First-principles data

crystal & symmetry & case & experiment & functional & result \\
\hline
EuCd₂Sb₂ & P3̄m1 & under 6 GPa pressure & EuCd2Sb2 (trigonal layered, CaAl2Si2 type, P-3m1) at ambient pressure: saturation moment per atom 1.39 μB (single crystal, 1.8 K, SQUID magnetization) & r2SCAN meta-GGA & net moment 1.40 μB per atom \\
Nb₃WS₄Se₄ & - & isolated sheet, uniaxial strain of +3% in the sheet plane, transverse to the shortest primitive vector, no Poisson relaxation & - & DFT (PBE) & density of states within about 0.2 eV of the Fermi level 0.622 states/eV per atom \\
Cs₄TlVP₄ & I222 & - & - & DFT (PBEsol) & theoretical band gap 0.23 eV \\
Al₃PAs₂ & Imm2 & - & - & PBEsol+D3(BJ) & longitudinal speed of sound in a polycrystal 6.348 km/s; transverse speed of sound in a polycrystal 3.520 km/s; elastic Debye temperature 417.8 K \\